DFT results

GaAl3N4 (P-4m2) was studied in TASK, where its CBM effective mass equals 0.36 mₑ.

Within AM05, ordered Al0.75In0.25P (Amm2, No. 38) (+1.5% [100] uniaxial strain) is found to have a strain energy per atom of 1.800 meV atom⁻¹ and a uniaxial stress σ (positive in tension) of 1.685 GPa.

LiNdCr2O6 (Pmc21, No. 26) was studied in PBE+U, where its unit cell dimension a equals 7.546 Å, its unit-cell edge length b equals 5.282 Å and its unit-cell edge length c equals 5.445 Å.

A 2D sheet of Sb2Se2Te was studied in GGA-PBE (remark: doubtful), where its calculated minimum direct band gap equals 1.070 eV.

Within r²SCAN, Cd2HgSeTe2 (P3m1, No. 156) ((0001) in-plane biaxial strain of +1.5%, no out-of-plane cell relaxation) is found to have a mean NN distance of 2.776 Å, a shortest center-to-vertex distance in the Te coordination polyhedron of 2.845 Å and a longest center-to-vertex distance in the Te coordination polyhedron of 2.861 Å.

Within GGA-PBE, MgAu2SnSe4 (C2/m, No. 12) is found to have an average Au-site bond length (6 nearest neighbors) of 2.972 Å.

Within HSE06@PBE, Li2SrSiO4 (P3121, No. 152) is found to have a calculated band gap of 6.5 eV.

NbP (F-43m, No. 216) was studied in PW91 (remark: doubtful: it includes the strain energy of another functional's geometry), where its structural energy difference relative to the I41md form equals 909.1 meV atom⁻¹.

Within PW91, Zn6SSe3Te2 (P3m1, No. 156) (pressure: 3 GPa) is found to have a CBM effective mass of 0.10 mₑ.

Sn2Si5C2Ge5 (R3m, No. 160) (uniaxial [0001] strain of +2%, laterally clamped) was studied in GFN1-xTB (tight binding), where its near-Fermi-level density of states (DOS, window half-width ≈ 0.4 eV) equals 0.165 states/eV per atom.

MoNbCo6 (P4/mmm, No. 123) was studied in GGA-PBEsol, where its near-Fermi-level density of states (DOS, window half-width ≈ 0.2 eV) equals 0.983 states/eV per atom.

In experiments on Ni (Fm-3m), the saturation moment per atom is 0.606 μB (at absolute zero). Within DFT-LDA, Ni (P63/mmc, No. 194) is found to have a magnetic moment per atom of 0.6 Bohr magnetons per atom.

Zn7S5Se2 (R3m, No. 160) was studied in GGA-PBE, where its E_form equals -0.8 eV/atom.

CsCl-type CoSi (Pm-3m) was studied in GGA-PBEsol, where its calculated band gap equals 0.0 eV.

Within GGA-PBE, ZrTiSi2 (Pmn21) (-1.5% biaxial strain in the (001) plane) is found to have a near-Fermi-level density of states (DOS, window half-width ≈ 0.2 eV) of 0.308 states/eV per atom, a strain energy per atom of 7.691 meV atom⁻¹ and a mean in-plane normal stress in the tension-positive convention of -4.950 GPa.

Experimentally, BeCo (Pm-3m) has a volume of 8.85 Å³/atom (diffraction). Within GGA-PBE, BeCo (Pm-3m) is found to have a volume per atom of 9 Å^3/atom.

Within PET-OMat-S (machine-learned potential), Ni5Ge2Al3 (P4/mmm, No. 123) is found to have an E_form of -0.4 eV/atom.

Within GGA-PBE, KNbS3 (R3m, No. 160) (+0.75% [0001] uniaxial strain) is found to have a volume per atom of 24 Å^3/atom.

A 2D sheet of PbSe (in-plane strain: +1%, biaxial) was studied in MACE-MPA-0 (machine-learned potential), where its lowest Γ-point phonon frequency excluding acoustic modes (imaginary reported as negative) equals 26.93 1/cm.

Within GGA-PBEsol, GaAlO3 (R3, No. 146) is found to have an E_form of -2.4 eV/atom.

LaYSc2O6 (I-42m) was studied in GGA-PBE, where its calculated band gap equals 3.3 eV.

LaPdGa6 (P4/mmm, No. 123) (-1.2% (110) biaxial strain) was studied in GGA-PBE, where its near-Fermi-level density of states (DOS, window half-width ≈ 0.2 eV) equals 0.313 states/eV per atom, its strain energy per atom equals 2.159 meV atom⁻¹ and its mean in-plane normal stress in the tension-positive convention equals -1.379 GPa.

wurtzite BeSe was studied in DFT-LDA, where its E_form equals -0.8 eV/atom.

Al4PSb3 (Pmm2) was studied in GGA-PBE, where its calculated minimum direct band gap equals 0.697 eV.